Simulation summary

Task: estimate the r2SCAN meta-GGA result for wurtzite AlP (space group P63mc) (+2% biaxial strain in the (0001) plane).
Answer: volume 21.1 Å3/atom

Task: estimate the DFT (PBEsol) result for LiBaLaTeO6 (space group F-43m) (at 8 GPa) (remark: doubtful).
Answer: reciprocal of the direction-averaged inverse hole effective mass 1.179 m0

Q: What does revTPSS give for a two-dimensional crystal of indium(II) sulfide (isotropic in-plane strain of +0.8%)?
A: The energy relative to the unstrained structure is 0.223 meV per atom and the mean in-plane 2D stress (positive = tensile) is 0.586 N/m.

Q: What does HSE06@PBE give for wurtzite BeO (space group P63mc) (+1% uniaxial strain along [11-20])?
A: The theoretical VBM–CBM gap is 9.42 eV.
Experimentally, unstrained BeO (P63mc) has a band gap of 10.5 eV (300 K, average over anisotropy).

Task: estimate the PBE+D3(BJ) result for molybdenum sulfoselenide (space group P6̄m2).
Answer: electron effective mass 0.66 m0

Task: estimate the DFT (PBE) result for CsKCr₄As₄ (space group C2/m) (pressurized to 3 GPa).
Answer: volume 19.9 Å3/atom

Q: What does GW (G0W0 from PBE) give for zirconium(IV) oxide (space group P4₂/nmc)?
A: The theoretical smallest direct gap is 5.580 eV.
As measured, ZrO2 (tetragonal, P42/nmc) has a smallest direct gap of 5.87 eV (film, nanostructure, 5 nm layers in Al2O3 nanolaminate, Al2O3 absorption subtracted, optical transmission and reflection).

Task: estimate the CHGNet 0.3.0 (machine-learned potential) result for Zn₂SeTe (space group R3m) (remark: without LO-TO splitting).
Answer: top zone-centre optical mode 166 cm⁻¹

Q: What does DFT (PBE) give for beta-iron monoboride (+2.4% biaxial strain in (100), no Poisson relaxation)?
A: The net magnetic moment μ is 0.60 μB per atom.
Experiment gives FeB (Pnma) a net moment of 0.55 μB/atom (from magnetic isotherms, on a polycrystal).

Q: What does PBE+D3(BJ) give for BiBr3 (space group C2/m)?
A: The theoretical VBM–CBM gap is 2.69 eV.

Q: What does HSE06@PBE give for a two-dimensional crystal of BiSbSeTe₂ (remark: doubtful)?
A: The ionisation energy is 5.13 eV.

Task: estimate the DFT (PBE) result for WRuO₄ (space group Cmmm) (ε_biax = -1% in the (010) plane).
Answer: unit cell dimension a 6.749 Å, unit cell dimension b 6.937 Å, unit cell dimension c 2.802 Å, density 8.833 g cm⁻³, average nearest-neighbour interatomic distance 1.968 Å and shortest center-to-vertex distance in the O coordination polyhedron 1.922 Å

Task: estimate the DFT-LDA result for Li₆S₂HI (space group C2).
Answer: theoretical VBM–CBM gap 2.87 eV

Q: What does PET-OMAD-S (machine-learned potential) give for eta2-AlCu (ε_biax = +1% in the (001) plane)?
A: The energy relative to the unstrained structure is 1.738 meV per atom and the mean in-plane stress (negative in compression) is 2.020 GPa.

Q: What does r2SCAN meta-GGA give for NaLaBiI (space group P4/mmm)?
A: The K_0 is 35 GPa.

Task: estimate the PET-OMat-S (machine-learned potential) result for TiTaAl₆ (space group C2/m).
Answer: K_0 118 GPa

Task: estimate the DFT-LDA result for Ge₃SeTe₂ (space group P3̄m1).
Answer: volume 23.8 Å3/atom

Task: estimate the CHGNet 0.3.0 (machine-learned potential) result for Pb₂HfRuO₆ (space group I4/m) (ε_biax = -1.2% in the (110) plane).
Answer: energy relative to the unstrained structure 2.679 meV per atom and mean in-plane stress (negative in compression) -2.961 GPa

Task: estimate the DFT (PBEsol) result for Al2NP (space group Ima2).
Answer: energy relative to the R3m ordering -30.28 meV per atom

Task: estimate the PBE+U result for BaCuCoF7 (space group C2).
Answer: ΔH_f -2.73 eV per atom

Task: estimate the DFT (PBE) result for Sb5AlP6 (space group Pm).
Answer: ΔH_f 0.04 eV per atom

Q: What does DFT (PBE) give for ZrTiSi₄ (space group Amm2) (ε_biax = +0.5% in the (001) plane)?
A: The unit cell dimension a is 3.647 Å, the unit cell dimension b is 3.640 Å, the unit cell dimension c is 14.18 Å, the density is 4.437 g cm⁻³, the average nearest-neighbour interatomic distance is 2.554 Å and the shortest center-to-vertex distance in the Ti coordination polyhedron is 2.633 Å.

Q: What does DFT (PBEsol) give for Li₂ScTa (space group Pmm2) (under uniaxial strain of +1.5% in the [100] direction, other dimensions fixed) (remark: doubtful: the average over energy may be far from the value at the Fermi level itself, and can even change the other way)?
A: The DOS near E_F (about ±0.2 eV) is 0.824 states/eV per atom.

Q: What does DFT (PBEsol) give for In₃GaAl₂Sb₆ (space group P4̄m2) (ε_biax = -2% in the (001) plane)?
A: The lattice strain Δd/d_0 of the (001) planes is 2.102 %.

Task: estimate the MACE-MPA-0 (machine-learned potential) result for Ta₁₀Ge₃Si₃ (space group Fmm2) (remark: without LO-TO splitting).
Answer: top zone-centre optical mode 412 cm⁻¹

Task: estimate the DFT (PBEsol) result for LuAlN₂ (space group P4/mmm).
Answer: elastic constant C33 419.1 GPa and elastic constant C44 172.4 GPa

Task: estimate the PET-MAD-S 1.6 (machine-learned potential) result for SrPbTi2O6 (space group P4/mmm) (+0.75% biaxial strain in the (001) plane).
Answer: volume 12.1 Å3/atom

Task: estimate the DFT (PBE) result for GeSi₇ (space group P4̄3m) (uniaxial strain ε = -2% along [111]).
Answer: energy relative to the unstrained structure 4.566 meV per atom and stress along the uniaxial loading direction (positive for tension) -3.479 GPa

Task: estimate the WC result for MgZnO₂ (space group R3̄m).
Answer: theoretical VBM–CBM gap 2.36 eV
When Mg0.5Zn0.5O (alloy) is measured, the band gap is 4.5 eV (film).

Task: estimate the DFT (PBEsol) result for CdInTeSe (space group P4/mmm) (uniaxial strain ε = +1.5% along [110]).
Answer: theoretical VBM–CBM gap 0.00 eV

Q: What does SevenNet-0 (machine-learned potential) give for ScFeO₃ (space group R3̄)?
A: The volume is 11.3 Å3/atom.

Task: estimate the PBE+U result for Ag₂Cr₃NbO₈ (space group R3̄m).
Answer: ΔH_f -2.01 eV per atom